First-principles data

MoSTe, free-standing 2D crystal by HSE06@PBE → calculated smallest valence-to-conduction band gap at the same k-point 2.049 eV
monoclinic indium gallium oxide (InGaO3) (space group Cm), +0.75% uniaxial strain along [010] by PBE0@PBE → calculated smallest valence-to-conduction band gap at the same k-point 3.813 eV [measured: unstrained InGaO3 (β-Ga2O3 type, C2/m): band gap 3.3 eV (approximate)]
trigonal GeSi2 (space group P-3m1) by GW (G₀W₀@PBE) → calculated smallest valence-to-conduction band gap at the same k-point 1.754 eV
HfTiO4 (space group P-4m2) by GW (G₀W₀@PBE) → calculated smallest valence-to-conduction band gap at the same k-point 3.979 eV
monoclinic Mo4S7Se (space group Cm) by WC → calculated smallest valence-to-conduction band gap at the same k-point 1.347 eV
rhombohedral scandium indium oxide (ScInO3) (space group R3c) by PBEsol → calculated smallest valence-to-conduction band gap at the same k-point 2.836 eV
hexagonal germanium(IV) oxide (space group P6_222), at 6 GPa by GW (G₀W₀@PBE) → calculated smallest valence-to-conduction band gap at the same k-point 6.622 eV [measured: GeO2 (rutile, P42/mnm) at ambient pressure: band gap 4.6 eV (single crystal, spectroscopic ellipsometry)]
rocksalt zinc monoxide by GW (G₀W₀@PBE) → calculated smallest valence-to-conduction band gap at the same k-point 3.429 eV [measured: ZnO (wurtzite, P63mc): band gap 3.2 eV]
tetragonal Br2Li4Se2Sr (space group P4/mmm) by HSE06@PBE → calculated smallest valence-to-conduction band gap at the same k-point 3.697 eV
monoclinic zirconium titanium selenide (ZrTiSe4) (space group P2/m) by r2SCAN+D3(BJ) (remark: doubtful: the gap is so narrow that the bands may be crossed or inverted) → calculated smallest valence-to-conduction band gap at the same k-point 0.259 eV
tetragonal lead zirconium titanium oxide (Pb3ZrTi2O9) (space group P4mm) by PW91 → calculated smallest valence-to-conduction band gap at the same k-point 1.889 eV
MoSeTe, free-standing 2D crystal by HSE06 → calculated smallest valence-to-conduction band gap at the same k-point 1.918 eV
rhombohedral sodium lithium niobium oxide (NaLiNb2O6) (space group R3) by PBE0@PBE → calculated smallest valence-to-conduction band gap at the same k-point 5.790 eV
trigonal AsIn3P2 (space group P3m1), +0.75% biaxial strain in the (0001) plane by GW (G₀W₀@PBE) → calculated smallest valence-to-conduction band gap at the same k-point 0.812 eV
orthorhombic AlGaPSb (space group I2_12_12_1), +5.4% shear strain between [100] and [001] by WC → calculated smallest valence-to-conduction band gap at the same k-point 0.231 eV
wurtzite copper monochloride (space group P6_3mc) by PBE → calculated smallest valence-to-conduction band gap at the same k-point 0.562 eV [measured: CuCl (F-43m): band gap 3.4 eV (4 K)]
orthorhombic GeO6Si2 (space group C222), -1.5% uniaxial strain along [001] by HSE06@PBE → calculated smallest valence-to-conduction band gap at the same k-point 6.813 eV
hexagonal Ga2SSe (space group P6_3mc) by HSE06@PBE → calculated smallest valence-to-conduction band gap at the same k-point 1.993 eV
chalcopyrite CGSe, +1% uniaxial strain along [001] by GLLB-SC → calculated smallest valence-to-conduction band gap at the same k-point 1.047 eV [measured: unstrained CuGaSe2 (chalcopyrite, I-42d): band gap 1.66 eV]
trigonal CdIMgP (space group P3m1), +1% biaxial strain in the (0001) plane by PBE+D3(BJ) → calculated smallest valence-to-conduction band gap at the same k-point 0.449 eV
cubic hafnium nickel silicide (HfNiSi) (space group F-43m), -1.5% biaxial strain in the (001) plane by PBE → calculated smallest valence-to-conduction band gap at the same k-point 1.101 eV
monoclinic Ge2N4Si (space group Cc), at 4 GPa by PBE+D3(BJ) → calculated smallest valence-to-conduction band gap at the same k-point 2.898 eV
hexagonal Mo3S6Se2W (space group P-6m2), +1.5% uniaxial strain along [11-20] by PBE+D3(BJ) → calculated smallest valence-to-conduction band gap at the same k-point 0.753 eV
orthorhombic LaNO2Ti (space group I2_12_12_1) by r²SCAN → calculated smallest valence-to-conduction band gap at the same k-point 1.678 eV